Compound & Space group & Case & Method & Remark & Result & measured \\
\hline
monoclinic RbK2InCl4 & P2/m & +1.5% biaxial strain in the (001) plane, other dimensions held & r²SCAN & - & calculated bandgap 3.81 eV & - \\
orthorhombic Ta2FeCoNi4 & Cmmm & - & BEEF-vdW & - & net spin moment 0.31 μB/atom & - \\
cubic CsBaHgSb & F-43m & - & GGA-PBEsol & - & effective mass of electrons 0.17 m_e & - \\
tetragonal LaOsSi3 & I4mm & -3% biaxial strain in the (001) plane & PET-OMat-S (machine-learned potential) & - & volume 17.8 Å³ per atom & - \\
rhombohedral MgBiO3 & R-3 & - & r2SCAN+D4 & - & volume 13.4 Å³ per atom & - \\
monoclinic WHf2S2Se4 & C2 & - & rVV10 & - & electronic density of states near the Fermi level (within about 0.2 eV) 0.646 states/eV per atom & - \\
1T-TiTe2 & - & +1.5% shear strain between [1-100] and [0001] & LDA & - & calculated bandgap 0.00 eV & unstrained TiTe2 (P-3m1): band gap 0 eV (metallic, no gap) \\
ZnSbI & Cmcm & - & HSE06+D3(BJ) & without LO-TO splitting & top zone-centre optical mode 234 1/cm & - \\
HgBe4S5 & I-4m2 & - & GGA-PBEsol & - & calculated bandgap 2.09 eV & - \\
Cs2Cu2SSe & Amm2 & - & r²SCAN & - & lowest optical phonon frequency at Γ (imaginary shown as negative) 26.27 1/cm; average electronic part of the relative permittivity 3.958; direction-averaged n(0) 1.989 & - \\
rhombohedral SrNiCuGa & R3m & - & r²SCAN & - & electrical resistivity at 300 K 11.5 micro-ohm cm & - \\
ScPt6Zn & P4/mmm & - & GGA-PBEsol & - & formation enthalpy -0.71 eV/atom & - \\
cubic PtS2 & Fd-3m & - & r²SCAN & - & a 10.00 Å; mass density 6.887 g/cm3; ⟨dNN⟩ 2.391 Å & PtS2 (P-3m1): density 7.66 g/cm³ (298 K) \\
triclinic Al4Se4BrClI2 & P1 & - & GW (G0W0 from r2SCAN) & - & calculated minimum direct band gap 3.960 eV & - \\
triclinic Bi5SbWO12 & P1 & +3% biaxial strain in the (010) plane & DD-PBE0 & - & calculated bandgap 3.58 eV & - \\
Pt3Ag2Cu & P-3m1 & - & LDA & - & calculated bandgap 0.00 eV & - \\
InGa2Sb3 & Pmm2 & - & HISS & - & calculated bandgap 0.73 eV & - \\
monoclinic Li2MgSnSe4 & P2/m & - & SCAN0 & - & calculated minimum direct band gap 1.778 eV & Li2MgSnSe4 (orthorhombic diamond-like, Pmn21): band gap 2.62 eV (powder, 300 K, UV-vis-NIR diffuse reflectance) \\
rhombohedral Cs2RbRhF6 & R-3 & +1.5% shear strain between [11-20] and [0001] & mTASK & - & calculated bandgap 3.30 eV & - \\
triclinic Cu2ScAlS3Se & P1 & - & r²SCAN & - & effective mass of electrons 0.86 m_e & - \\
Cs2Sn2Br2Cl3I & Amm2 & - & GGA-PBEsol & - & formation enthalpy -1.39 eV/atom & - \\
trigonal InSnSb & P3m1 & +1.5% uniaxial strain along [0001], other dimensions held & r²SCAN & - & lowest optical phonon frequency at Γ (imaginary shown as negative) 70.65 1/cm & - \\
tetragonal InGa4P5 & I-4m2 & - & r2SCAN+D4 & - & calculated bandgap 1.73 eV & - \\
rhombohedral K3ScCl6 & R-3 & +2.4% uniaxial strain along [0001], other dimensions held & HSE & - & lowest optical phonon frequency at Γ (imaginary shown as negative) 54.26 1/cm & - \\